Simulation summary

## orthorhombic EuSnS$_{2}$ (Pmc2$_{1}$, #26)
r²SCAN+rVV10 results
average volume per atom: 25.1 A^3/atom

## orthorhombic CsCuUSe$_{3}$ (Cmcm, #63)
r²SCAN+rVV10 results
average volume per atom: 28.9 A^3/atom
measured: volume = 29.22 Å³/atom (153 K, diffraction)

## orthorhombic ThTeCl$_{2}$ (Cmc2$_{1}$, #36)
r²SCAN+rVV10 results
average volume per atom: 30.4 A^3/atom

## cubic Ba$_{2}$AgSbO$_{6}$ (Fm$\bar{3}$m, #225)
r²SCAN results
average volume per atom: 14.3 A^3/atom

## Cs2Pd3Se5 (Cm)
HSEsol results
average volume per atom: 30.8 A^3/atom

## CuUNS (P4/nmm)
r²SCAN results
average volume per atom: 15.5 A^3/atom

## tetragonal LiGd$_{2}$N$_{2}$ (P4/nmm, #129)
r²SCAN results
average volume per atom: 16.4 A^3/atom

## ZrSiTe (P4/nmm)
r²SCAN results
average volume per atom: 23.3 A^3/atom
measured: volume = 21.66 Å³/atom (295 K, diffraction)

## monoclinic C$_{8}$H$_{7}$ONS (Pc, #7)
r²SCAN+D4 results
average volume per atom: 10.4 A^3/atom

## monoclinic Ba$_{2}$Fe$_{2}$O$_{5}$ (C2, #5)
r²SCANh results
average volume per atom: 16.1 A^3/atom

## orthorhombic SrSnO$_{3}$ (Pnma, #62)
r²SCAN results
average volume per atom: 13.3 A^3/atom
measured: volume = 13.07 Å³/atom (diffraction)

## Cs2Cu2TiSe4 (P42/mcm)
HSEsol results
average volume per atom: 26.7 A^3/atom
measured: volume = 27.08 Å³/atom (153 K, diffraction)

## cubic LiScSe$_{2}$ (Fd$\bar{3}$m, #227)
r²SCAN+rVV10 results
average volume per atom: 20.3 A^3/atom

## TcF4 (Cmce)
r²SCAN+rVV10 results
average volume per atom: 12.4 A^3/atom

## VTcF7 (P4/m)
r²SCAN+U results
average volume per atom: 17.6 A^3/atom

## Ti2W3Ru3 (P4/mmm)
r²SCAN results
average volume per atom: 14.9 A^3/atom

## B2 AgBr
HSE06 results
average volume per atom: 23.1 A^3/atom
measured: AgBr (Fm-3m): volume = 24.04 Å³/atom (diffraction)

## tetragonal Lu$_{2}$YHfN$_{4}$ (P4/mmm, #123)
r²SCAN results
average volume per atom: 13.1 A^3/atom

## rhombohedral SrCoF$_{6}$ (R$\bar{3}$, #148)
r²SCAN+U results
average volume per atom: 13.7 A^3/atom

## rhombohedral P$_{4}$Se$_{3}$ (R3, #146)
r²SCAN+rVV10 results
average volume per atom: 29.6 A^3/atom

## trigonal Cs$_{2}$NiPdF$_{6}$ (P$\bar{3}$m1, #164)
r²SCAN+U results
average volume per atom: 16.8 A^3/atom

## orthorhombic BaI$_{2}$ (Pnma, #62)
PBE results
average volume per atom: 59.4 A^3/atom

## KRa2Nb3O10 (Cmcm)
HSE06 results
average volume per atom: 15.7 A^3/atom

## monoclinic VOF$_{2}$ (Cc, #9)
r²SCAN+U+rVV10 results
average volume per atom: 11.9 A^3/atom